Computed values

With HSE12+SOC, we obtain for Ta<sub>5</sub>Mo (P4/mmm) a mean atomic volume of 17.6 Å^3/atom.

With N12, we obtain for LiNbOsPb (F-43m) a lowest optical phonon frequency at Γ (imaginary shown as negative) of 155.5 cm-1 and a signed birefringence (n<sub>ε</sub> − n<sub>ω</sub>) of 0.000.

With GGA-PBEsol, we obtain for Ti<sub>6</sub>HfAl (P-6m2) (+0.5% biaxial strain in the (0001) plane) a lowest optical phonon frequency at Γ (imaginary shown as negative) of 89.67 cm-1.

Calculations on YLuSbTe (C2/m) with HSE06 yield a mean atomic volume of 28.6 Å^3/atom.

With MACE-MPA-0+D3(BJ) (machine-learned potential), we obtain for PbZn<sub>3</sub>S<sub>4</sub> (P-43m) an enthalpy of formation of -0.63 eV/atom.

Experiment gives BN (P63/mmc) at ambient pressure a thermal conductivity of 3.3 W/(m K) (along c, 295 K, thermoreflectance). Calculations on hexagonal boron nitride (at 4 GPa) with rev-vdW-DF2 (remark: doubtful) yield a c-axis component of the lattice thermal conductivity tensor at 300 K of 19.96 W/m-K.

Calculations on PbGeSn<sub>2</sub>S<sub>3</sub>Se (Pm) with GGA-PBEsol yield an average bond length from Pb to its 6 closest atoms of 2.942 Å and an average bond length from Ge to its 6 closest atoms of 2.848 Å.

Calculations on Ac<sub>2</sub>YTl<sub>3</sub>Te<sub>6</sub> (C2/m) with HSE06 yield a mixing enthalpy with respect to R-3m AcTlTe<sub>2</sub> and R-3m YTlTe<sub>2</sub> of 8.703 meV/atom.